Computed values

AgAsSe2 (No. 166) / DFT-PBEsol / lattice constant a 3.869 Å / lattice constant c 19.03 Å / density 6.881 g/cm³ / mean distance to the nearest neighbour 2.726 Å [observed: a = 3.915, c = 20.376 Å (diffraction)]
ZrPCl (No. 156), -2.4% equibiaxial strain in (0001) / PBE+D3(BJ) / lattice constant a 3.568 Å / lattice constant c 5.959 Å / density 3.984 g/cm³ / mean distance to the nearest neighbour 2.555 Å / shortest distance from Cl to its first shell of neighbours 2.692 Å / longest distance from Cl to its first shell of neighbours 2.692 Å
TaCuRbN2 (No. 115) / DFT-PBE / lattice constant a 3.775 Å / lattice constant c 6.612 Å / density 6.309 g/cm³ / mean distance to the nearest neighbour 2.275 Å
Al2GaSbAs2 (No. 119), at a pressure of 2 GPa / DFT-PBE / lattice constant a 4.135 Å / lattice constant c 17.52 Å / density 4.383 g/cm³ / mean distance to the nearest neighbour 2.507 Å / shortest distance from Sb to its first shell of neighbours 2.622 Å / longest distance from Sb to its first shell of neighbours 2.622 Å
NbBiLi2Se6 (No. 83) / DFT-PBEsol / lattice constant a 6.940 Å / lattice constant c 5.259 Å / density 5.176 g/cm³ / mean distance to the nearest neighbour 2.647 Å / shortest distance from Nb to its first shell of neighbours 2.543 Å / longest distance from Nb to its first shell of neighbours 2.629 Å
LuScMgO4 (No. 39), at a pressure of 6 GPa / DFT-PBE / lattice constant a 5.395 Å / density 6.388 g/cm³ / mean distance to the nearest neighbour 1.986 Å
AlB2-type Al2Th, uniaxial strain ε = +1.2% along [0001] / DFT (r2SCAN) / lattice constant a 4.390 Å / lattice constant c 4.241 Å / density 6.710 g/cm³ / mean distance to the nearest neighbour 2.791 Å / shortest distance from Al to its first shell of neighbours 2.535 Å / longest distance from Al to its first shell of neighbours 2.535 Å [observed: unstrained Al2Th (AlB2 type, P6/mmm): a = 4.388, c = 4.162 Å; unstrained Al2Th (P6/mmm): density = 6.822 g/cm³ (X-ray density)]
B2NAs (No. 160) / DFT-PBE / lattice constant a 3.033 Å / lattice constant c 14.96 Å / density 4.620 g/cm³ / mean distance to the nearest neighbour 1.726 Å